Calculated properties

We ran GW (G₀W₀@PBEsol) on wurtzite GaAs (at 2 GPa) and found that its calculated band-gap energy is 1.3 eV. In experiments on GaAs (zincblende, F-43m) at ambient pressure, the band gap is 1.42 eV (297 K, earlier measurement quoted from literature). When tetragonal CaPbZr2O6 (calcium lead zirconium oxide) (P4mm, no. 99) is calculated with HSE06@PBE, the calculated band-gap energy is 4.1 eV. We ran vdW-DF-cx on cubic MgLu2In intermetallic (Fm-3m, no. 225) and found that its calculated band-gap energy is 0.0 eV. When tetragonal TaNb2Ru3 intermetallic (P4/mmm, no. 123) (-3.6% biaxial strain in the (100) plane) is calculated with r²SCAN, the calculated band-gap energy is 0.0 eV.